Calculated properties

V-Rh compound VRh (P2/m, no. 10)
functional: DFT (PBEsol)
bulk modulus K: 257 GPa

Rb2SrSnPbSe4 (Cm, no. 8)
functional: DFT (r2SCAN)
V/N: 34.3 Å³/atom

KRbLaYTe4 (P2/m, no. 10)
functional: r²SCAN+SOC
theoretical smallest direct gap: 1.591 eV

InC3O6H3 (R3m, no. 160)
functional: DFT (PBEsol)
theoretical band gap: 2.46 eV

CdBr3 (cadmium bromide) (C2, no. 5)
functional: hybrid DFT (HSE06)
V/N: 41.8 Å³/atom

Cd3Mn3Se4Te2 (P3m1, no. 156)
functional: DFT (LDA)
remark: not the ground state
DOS within ~0.4 eV of EF: 0.442 states/eV per atom
spin polarization near EF: -75.60 %
largest atomic spin magnetic moment: 4.290 μ_B

ZnIn4N4S (R3m, no. 160), +2% biaxial strain parallel to (0001), zero out-of-plane strain
functional: PET-OMAD-S (machine-learned potential)
remark: without LO-TO splitting
highest optical phonon frequency at Γ: 556 cm^-1

CuGa3As2Te2 (P-4m2, no. 115)
functional: DFT (LDA)
remark: without LO-TO splitting
highest optical phonon frequency at Γ: 260 cm^-1

SnC2N2S2 (P-1, no. 2)
functional: r²SCAN+rVV10
ΔHf: 0.07 eV per atom

Hg2Zn3STe4 (R3m, no. 160)
functional: HISS
theoretical band gap: 0.82 eV

Ti-In compound Ti5In (P-62m, no. 189), (0001) in-plane biaxial strain of +0.5%
functional: DFT (PBEsol)
DOS within ~0.2 eV of EF: 0.928 states/eV per atom
strain energy: 0.603 meV per atom
mean in-plane stress σ∥ (positive = tensile): 1.089 GPa

ZrTaC2 (zirconium tantalum carbide) (P4mm, no. 99)
functional: optB88-vdW
DOS within ~0.4 eV of EF: 0.280 states/eV per atom

tin(II) sulfide (I41md, no. 109)
functional: BLYP
lowest ω_opt(Γ) (< 0 if imaginary): -87.41 cm^-1

Ti-Ta-Ni-Au compound TiTaNiAu (P4mm, no. 99)
functional: DFT (PBEsol)
bulk modulus K: 194 GPa

Sc-Rh-Ga compound ScRhGa (P-6m2, no. 187)
functional: DFT (PBEsol)
lowest ω_opt(Γ) (< 0 if imaginary): 89.47 cm^-1

TiSiC2 (R3m, no. 160), ε_[0001] = -1%, uniaxial
functional: SOGGA
theoretical band gap: 1.22 eV

LiAlI4 (I-4)
functional: DD-RSH-CAM
theoretical band gap: 6.04 eV

Ga2Se2Te (I41md, no. 109), ε_[001] = -1%, uniaxial
functional: hybrid DFT (HSE06)
V/N: 29.3 Å³/atom
experiment: unstrained Ga2Se2Te (I41md): volume = 28.26 Å³/atom (diffraction)

Ba2Sr2AsSbBr2 (P2/m, no. 10)
functional: hybrid DFT (HSE06)
ΔHf: -1.72 eV per atom

InGa2Al2P5 (indium gallium aluminum phosphide) (I-4m2, no. 119)
functional: DFT (r2SCAN)
polycrystalline shear wave velocity: 3.710 km s⁻¹
θD from elastic constants: 442.3 K

ilmenite cadmium metastannate, ε_[11-20] = -1.5%, uniaxial
functional: DFT (PBEsol)
V/N: 12.9 Å³/atom

B8 aluminium arsenide
functional: rSCAN
V/N: 18.0 Å³/atom
experiment: AlAs (F-43m): volume = 22.67 Å³/atom (diffraction)

PbWF6 (P312)
functional: hybrid DFT (HSE06)
theoretical band gap: 0.00 eV

Mg2ZnTe3 (magnesium zinc telluride) (P63/mcm, no. 193)
functional: HSEsol
theoretical smallest direct gap: 1.481 eV

LaBiO4 (lanthanum bismuth oxide) (I41/a, no. 88), in the LaSbO4 lattice
functional: DFT (r2SCAN)
remark: without LO-TO splitting
highest optical phonon frequency at Γ: 652 cm^-1

Al2InP3 (aluminum indium phosphide) (P6322, no. 182), -3.6% biaxial strain parallel to (10-10), zero out-of-plane strain
functional: r²SCAN+rVV10
DOS within ~0.4 eV of EF: 0.234 states/eV per atom
strain energy: 38.17 meV per atom
mean in-plane stress σ∥ (positive = tensile): -10.51 GPa

ordered FeSn0.5Si1.5 (I4mm, no. 107)
functional: DFT (r2SCAN)
net magnetic moment μ: 0.35 μ_B/atom

Ni-Cd compound Ni2Cd3 (P-3m1, no. 164), in the Pd2Cd3 lattice
functional: DFT (r2SCAN)
lowest ω_opt(Γ) (< 0 if imaginary): 66.93 cm^-1

TiVMo2O6 (titanium vanadium molybdenum oxide) (R3, no. 146), (0001) in-plane biaxial strain of +1.2%
functional: DFT (PBEsol)
remark: doubtful: it relaxed to a cell whose proportions differ from the given one's by over 8%; without LO-TO splitting
highest optical phonon frequency at Γ: 611 cm^-1

B4N3P (P3m1, no. 156)
functional: DFT (r2SCAN)
remark: doubtful
bulk resistivity at room temperature: 52.7 μΩ cm

AlB2N2P (I-4m2, no. 119)
functional: PET-OMAD-S+D3(BJ) (machine-learned potential)
ΔHf: -0.71 eV per atom

V6MoW3 (Amm2)
functional: PET-MAD-S 1.6 (machine-learned potential)
V/N: 14.4 Å³/atom